Computed values

## orthorhombic YNiAl2 (space group Cmcm)
r2SCAN+D4 results
formation energy per atom: -0.68 eV/atom

## MoPt2-type VPt2
DFT (PBEsol) results
formation energy per atom: -0.58 eV/atom
observed: formation enthalpy -111.6 kJ/mol, or -0.3856 eV/atom (direct synthesis calorimetry at 1473 K)

## trigonal Cs3Sb2Br9 (space group P-3m1)
BEEF-vdW results
formation energy per atom: -1.26 eV/atom

## Ti2GaN MAX phase
vdW-DF2 results
formation energy per atom: -1.08 eV/atom

## monoclinic MgGa2S4 (space group C2/c)
RPBE results
formation energy per atom: -0.86 eV/atom

## schafarzikite (FeSb2O4)
r2SCAN0 results
formation energy per atom: -1.54 eV/atom

## orthoferrite SmFeO3
DFT (PBEsol) results
formation energy per atom: -2.45 eV/atom
observed: formation enthalpy -1355 kJ/mol (298.15 K, solid-state electrochemical cells and DSC)

## cubic NdIr2 (space group Fd-3m)
DFT-LDA results
formation energy per atom: -0.69 eV/atom
observed: formation enthalpy -202.8 kJ/mol (powder, direct synthesis calorimetry)

## monoclinic KBaB5O9 (space group P2_1/c)
LAK results
formation energy per atom: -2.71 eV/atom

## rock-salt YbAs
DFT (r2SCAN) results
formation energy per atom: -1.41 eV/atom
observed: formation enthalpy -61.8 kcal/mol (NaCl structure)

## wulfenite (PbMoO4) (space group I4_1/a)
LAK results
formation energy per atom: -2.11 eV/atom
observed: formation enthalpy -1053 kJ/mol (298 K, Kubaschewski's thermochemical tables)

## B2S3-I
SCAN results
formation energy per atom: -0.51 eV/atom
observed: formation enthalpy -252.3 kJ/mol (monoclinic, 298 K)